DFT results

cuprous tetrachloroaluminate (CuAlCl₄) in Cmmm, at p = 6 GPa / RPBE / theoretical E_g 1.52 eV; vs measured: CuAlCl4 (P-42c) at ambient pressure: optical gap = 4.39 eV (powder, diffuse reflectance)
ZnSnO2 in P4mm, at 2 GPa / PBEsol+U+D3(BJ) / lowest optical phonon frequency at Γ (imaginary shown as negative) 147.8 1/cm
ordered Sn₀.₅Si₀.₅O₂ in Cmmm, shear strain of +2.25% between the [001] and [010] directions / MACE-MPA-0 (machine-learned potential) / energy difference ΔE with respect to the unstrained lattice 1.369 meV per atom / shear stress τ 1.907 GPa
Cs2InScH6 in Fm-3m / GGA-PBEsol / D_calc 3.905 g cm⁻³ / average nearest-neighbour interatomic distance 2.302 Å / length of lattice vector a 9.021 Å / avg. NN distance at the Sc site (6 neighbors) 2.018 Å
InPt in Pm-3m, same cell size and shape as InRh / PET-OMat-S (machine-learned potential) / speed of sound (longitudinal, polycrystalline) 4.011 km/s / aggregate shear-wave velocity V_S 1.574 km/s / Debye temperature from elastic constants 206.7 K
CuHfN₂ in P3m1, -4.5% strain along [0001], no Poisson relaxation / LDA / electronic DOS in a window of about ±0.2 eV centered on the Fermi energy 0.799 states/eV per atom / average v_F 2.768 10⁵ m/s / energy difference ΔE with respect to the unstrained lattice 30.59 meV per atom
TiIr₂PtSi₄ in Pm, -3% uniaxial deformation along [010] / GGA-PBEsol / atomic volume 14.9 Å³ per atom
PbZnS₂ in R3m / LDA / D_calc 5.660 g cm⁻³ / average nearest-neighbour interatomic distance 2.418 Å / length of lattice vector a 3.837 Å / c 23.24 Å / avg. NN distance at the Zn site (4 neighbors) 2.321 Å
ordered Ta₀.₅Nb₀.₅C in P-6m2, at p = 3 GPa / GGA-PBEsol / N(E_F) 0.370 states/eV per atom / average v_F 5.401 10⁵ m/s
P₃Sb in Pm / PET-OMAD-S (machine-learned potential) / atomic volume 20.2 Å³ per atom
ordered Ga₀.₅Al₀.₅N in P3m1 / GGA-PBEsol / relative total energy (Pmn21 phase taken as zero) 2.90 meV per atom
Cd3B2Ge3C2 in P-6m2, at 6 GPa / SevenNet-l3i5 (machine-learned potential) / atomic volume 14.8 Å³ per atom
Mg₄SnGeSi₂N₈ in P1, -1% uniaxial deformation along [001] / GGA-PBEsol / atomic volume 11.7 Å³ per atom
In₃GaP₂As₂ in P-4m2, shear strain of +3% between the [100] and [001] directions / GGA-PBE / average nearest-neighbour interatomic distance 2.549 Å / min. P–1NN distance 2.571 Å / longest P bond length in the first coordination shell 2.597 Å
1T-HfSe2 in P-3m1, -1.5% biaxial strain in the (0001) plane / r²SCAN0 / theoretical E_g 1.59 eV; vs measured: unstrained HfSe2 (P-3m1): band gap = 1.1 eV
hexagonal yttrium sesquioxide in P-3m1, (11-20) in-plane biaxial strain of +3% / GGA-PBE / theoretical lowest direct bandgap 4.140 eV; vs measured: unstrained Y2O3 (cubic, Ia-3): band gap = 5.6 eV
copper(I) chromite (CuCrO₂) in C2/m, (001) in-plane biaxial strain of -0.5% / GGA-PBEsol / effective mass of electrons 0.91 mₑ
CdSn₃S₄ in R-3m, +3% uniaxial deformation along [0001] / PET-MAD-S 1.6 (machine-learned potential) / atomic volume 23.7 Å³ per atom
La₂Co₂Cd in P4/mbm / GGA-PBE / E_form -0.12 eV atom⁻¹
InGaNAs in R3m, at 8 GPa / LDA / electronic DOS in a window of about ±0.2 eV centered on the Fermi energy 0.099 states/eV per atom
ordered Ga₀.₂Al₀.₈N in Imm2 / LDA / atomic volume 10.4 Å³ per atom
B2 MgAg in Pm-3m, +1.5% biaxial strain in the (001) plane / TPSS / electronic DOS in a window of about ±0.2 eV centered on the Fermi energy 0.279 states/eV per atom / average v_F 12.59 10⁵ m/s / energy difference ΔE with respect to the unstrained lattice 1.295 meV per atom / mean in-plane stress σ_∥ (positive = tensile) 1.036 GPa
barium yttrium niobate (Ba₂YNbO₆) in P4/mmm / GGA-PBEsol / effective mass of electrons 0.69 mₑ
cobalt monoaluminide (CoAl) in P2₁3, (111) in-plane biaxial strain of +1.5% / EAM (force field) / energy difference ΔE with respect to the unstrained lattice 4.296 meV per atom / mean in-plane stress σ_∥ (positive = tensile) 4.141 GPa
BaSrPt2O6 in P-6m2 / HSE06@PBE / theoretical E_g 3.30 eV
Hg2HfSe4 in I-4 / PET-OMAD-S (machine-learned potential) / bulk modulus 24 GPa
Ta₂NbAl₉ in Fmmm / WC / electronic DOS in a window of about ±0.4 eV centered on the Fermi energy 0.182 states/eV per atom
ordered Ta₁.₅Nb₁.₅Br₈ in Cm / HSE (remark: doubtful: the step to a band edge, which was taken from another method's bands, may not hold here) / theoretical E_g 0.16 eV
Cu₂In₂SSe₃ in C2 / LDA / atomic volume 22.6 Å³ per atom
In4NSb3 in P3m1 / PET-OMat-S (machine-learned potential) / E_form 0.18 eV atom⁻¹
BaCo₂As₂ in I4/mmm, (001) in-plane biaxial strain of +4.5% / GGA-PBEsol / lattice strain Δd/d_0 of the (001) planes -5.741 %
hcp La in P63/mmc, +1.6% biaxial strain in the (0001) plane / r²SCAN / electronic DOS in a window of about ±0.2 eV centered on the Fermi energy 1.936 states/eV per atom / average v_F 3.507 10⁵ m/s / mean in-plane stress σ_∥ (positive = tensile) 0.818 GPa